DFT results

We ran DFT (LDA) on the (110) surface of ScAlN2 in P4/mmm (8.7 Å film) and found that its ionization energy is 3.85 eV.
We ran DFT (LDA) on a neutral C vacancy (5-fold site) in rhombohedral Al4C3 in R-3m (28-atom cell, C-rich) and found that its formation energy is 2.85 eV.
We ran WC on tetragonal tungsten silicide in I4/mmm and found that its density of states within about 0.2 eV of the Fermi level is 0.084 states/eV per atom.
We ran PBE+D3(BJ) on an antimony dopant on a bismuth site ($\mathrm{Sb_{Bi}}$) (site 3 of 3) in tsumoite (bismuth monotelluride) (1 of 18 replaced) and found that its calculated gap between filled and empty levels is 0.078 eV.
We ran DFT (LDA) on a freestanding sheet of diantimony triselenide in Pnma (2-layer slab) and found that its ionization energy is 5.04 eV. Experiment gives Sb2Se3 (orthorhombic, Pbnm setting, Pnma) an ionisation energy of 5.13 eV ((100) face, XPS valence band edge and secondary electron cut-off).
When Br substituting for S (next to 6 W) in TiWCS in P-6m2 (1 in 8) is calculated with DFT-PBEsol, the density of states within about 0.4 eV of the Fermi level is 0.442 states/eV per atom.
When Hg7S2Te5 in Cm is calculated with DFT-r2SCAN (remark: doubtful), the formation energy is -0.18 eV per atom.
We ran optB88-vdW on MgZnSe$_2$ in P4/mmm and found that its volume is 20.5 Å³ per atom.
We ran rigid-ion Morse (force field) on BaSrTiO$_4$ in I4mm (remark: without LO-TO splitting) and found that its highest zone-center phonon is 656 cm⁻¹.
When a phosphorus dopant on a sulfur site ($\mathrm{P_{S}}$) (site 4 of 4) in Zn$_3$Al$_2$S$_6$ in R3 (with 4.17% phosphorus) is calculated with DFT-r2SCAN, the net spin moment of the cell is 0.998 μB and the largest spin moment on one atom is 0.182 μB.
We ran AM05 on the (0001) surface of W$_4$Mo in R$\bar{3}$m (18.2 Å thick film) and found that its work function is 3.71 eV.
We ran MACE-MPA-0 (machine-learned potential) on the (11$\bar{2}$0) surface of hcp rhenium (6.9 Å thick film) and found that its surface energy is 3.24 J/m².
When a tin dopant on a gallium site ($\mathrm{Sn_{Ga}}$) (site 1 of 5) in Ga$_5$AlP$_5$As in Pm (1 of 10 replaced) is calculated with DFT (LDA), the substitution energy is 1.66 eV.
When Rb$_2$CdI$_3$Cl in Immm is calculated with PBE+D3(BJ), the electron effective mass is 0.43 electron masses.
We ran DFT-PBEsol on the (0001) surface of D019 WCo$_3$ in P6$_3$/mmc (4.0 Å thick film) and found that its surface energy is 3.01 J/m².
When the neutral magnesium vacancy ($\mathrm{V_{Mg}}$) (site 6 of 7) in Mg$_{14}$SiBi in Amm2 (32-atom host supercell, chemical potentials taken from the elemental phases) is calculated with MACE-MPA-0 (machine-learned potential), the formation energy is 0.25 eV.
We ran DFT-PBE on the (10$\bar{1}$0) surface of anti-NiAs-type niobium(III) nitride (10.3 Å thick film) and found that its surface energy is 2.21 J/m².
When Ba2YTaO6 in Fm-3m is calculated with DFT-PBE, the lattice constant a is 8.511 Å, the density is 6.900 g/cm³, the mean distance to the nearest neighbour is 2.234 Å and the shortest distance between two atoms is 2.010 Å. As measured, Ba2YTaO6 (Fm-3m) has a = 8.423 Å (powder, X-ray diffraction).
We ran DFT-PBE on a neutral Cd vacancy in Na2CdPb in F-43m (32-atom cell, from the pure elements) and found that its formation energy is 0.58 eV.
We ran PW91 on the (010) surface of In$_3$PAsSb in Imm2 (4.4 Å thick film) and found that its ionization energy is 4.80 eV.
We ran DFT-PBE on the (0001) surface of β-Si3N4 in P63/m (4.4 Å film) and found that its ionization energy is 5.66 eV.
When the (11$\bar{2}$0) surface of BeZnO$_2$ in P3m1 (5.9 Å thick film) is calculated with PW91, the ionization energy is 6.19 eV.
We ran rigid-ion Morse (force field) on the (100) surface of MgZnO$_2$ in Ama2 (4.9 Å thick film) and found that its surface energy is 1.34 J/m².
When an iron dopant on a molybdenum site ($\mathrm{Fe_{Mo}}$) (site 2 of 2) in WMo$_3$S$_8$ in Imm2 (1 of 6 replaced) is calculated with DFT-PBE, the calculated gap between filled and empty levels is 0.019 eV.